Crystal & Symmetry & System & measured & Theory & Remark & Result \\
\hline
Cs3ReO4 & I-42m & - & - & r2SCAN meta-GGA & - & average volume per atom 24.0 Å³ per atom \\
Co2CuAl3 & Cmmm & - & - & r2SCAN+rVV10 & - & ΔH$_{f}$ -0.41 eV/atom \\
CF$_{2}$Sc$_{2}$ & R-3m & under biaxial strain of +1.5% in the (0001) plane & - & PET-MAD-S 1.6+D3(BJ) (machine-learned potential) & - & lowest zone-center optical phonon frequency (negative if imaginary) 171.1 cm-1 \\
Bi$_{2}$ILaO$_{4}$ & P4/mmm & - & - & HSE06 hybrid DFT & - & ΔH$_{f}$ -1.92 eV/atom \\
ZrOHI & R-3m & at 2 GPa & - & r2SCAN+D3(BJ) & without LO-TO splitting & top zone-centre optical mode 1282 cm-1 \\
TaV2Si6 & C222 & on the lattice of TaNb2Si6 & - & HSE06 hybrid DFT & - & DOS near E$_{F}$ (about ±0.2 eV) 0.353 states/eV per atom \\
GaMg$_{2}$Pd$_{3}$ & P-3m1 & - & - & HSE06 hybrid DFT & - & DOS near E$_{F}$ (about ±0.2 eV) 0.313 states/eV per atom \\
BeMgSe$_{3}$Zn & P3m1 & - & - & MACE-MPA-0 (machine-learned potential) & without LO-TO splitting & top zone-centre optical mode 517 cm-1 \\
BaAs2Sb & C2/m & - & - & PET-OMAD-S (machine-learned potential) & - & ΔH$_{f}$ -0.55 eV/atom \\
BaO$_{3}$Sr$_{2}$ & Immm & - & - & DFT-LDA & - & ΔH$_{f}$ -2.97 eV/atom \\
half-Heusler BiRhTi & - & - & - & DFT (PBEsol) & - & calculated E$_{g}$ (direct) 1.506 eV \\
K$_{2}$LiNaSeTe & I2$_{1}$2$_{1}$2$_{1}$ & - & - & r2SCAN meta-GGA & - & density ρ 2.914 g/cm^3; average distance from each atom to its closest neighbor 3.051 angstrom; unit cell dimension a 6.785 angstrom; unit-cell edge length b 6.846 angstrom; cell parameter along the c axis 15.44 angstrom; average bond length from Te to its 4 closest atoms 2.998 angstrom \\
Ba2SrPbTeS3 & Pm & - & - & DFT (PBEsol) & - & direction-averaged optical dielectric constant 6.771; orientationally averaged refractive index in the long-wavelength limit 2.602 \\
CdHgTe$_{4}$Zn$_{2}$ & P-42m & - & - & Stillinger-Weber (force field) & - & C$_{44}$ 19.76 GPa; ν$_{VRH}$ 0.329; polycrystalline longitudinal sound velocity 3.353 km/s; S-wave velocity of the polycrystalline material 1.692 km/s; Debye temperature from elastic constants 179.8 K \\
Cu$_{4}$RuTi$_{3}$ & P4/mmm & - & - & r2SCAN meta-GGA & - & ΔH$_{f}$ -0.29 eV/atom \\
AsB$_{3}$PSb & P3m1 & - & - & PBEsol+D3(BJ) & - & calculated E$_{g}$ (direct) 1.555 eV \\
CuMgPd$_{2}$ & P4/mmm & - & - & r2SCAN+rVV10 & doubtful: it includes the strain energy of another functional's geometry & ΔH$_{f}$ -0.46 eV/atom \\
AcCsS$_{2}$ & P6$_{3}$/mmc & - & - & DFT (PBEsol) & - & ΔH$_{f}$ -1.90 eV/atom \\
wurtzite CdSe & P63mc & +1% biaxial strain in the (10-10) plane & unstrained CdSe (P63mc): volume = 28.05 Å³/atom (diffraction) & PET-OMat-S (machine-learned potential) & - & average volume per atom 30.2 Å³ per atom \\
Na$_{2}$P$_{2}$Th & P-3m1 & - & - & DFT (PBEsol) & - & Hill shear modulus 31.31 GPa; Young's modulus (Voigt–Reuss–Hill average) 77.63 GPa; C$_{11}$ 109.4 GPa; C$_{12}$ 33.05 GPa; C$_{13}$ 29.99 GPa \\
Y2MnCo2 & Immm & - & - & r2SCAN meta-GGA & doubtful & lowest zone-center optical phonon frequency (negative if imaginary) 98.60 cm-1 \\
Ti3MoC3N & R3m & - & - & PET-OMat-S (machine-learned potential) & without LO-TO splitting & top zone-centre optical mode 686 cm-1 \\
F$_{2}$K & R-3m & - & - & r2SCAN-L & - & average volume per atom 20.5 Å³ per atom \\
AsBa$_{2}$ISe$_{2}$Sr$_{2}$ & P2/m & - & - & HSE06 hybrid DFT & - & ΔH$_{f}$ -1.90 eV/atom \\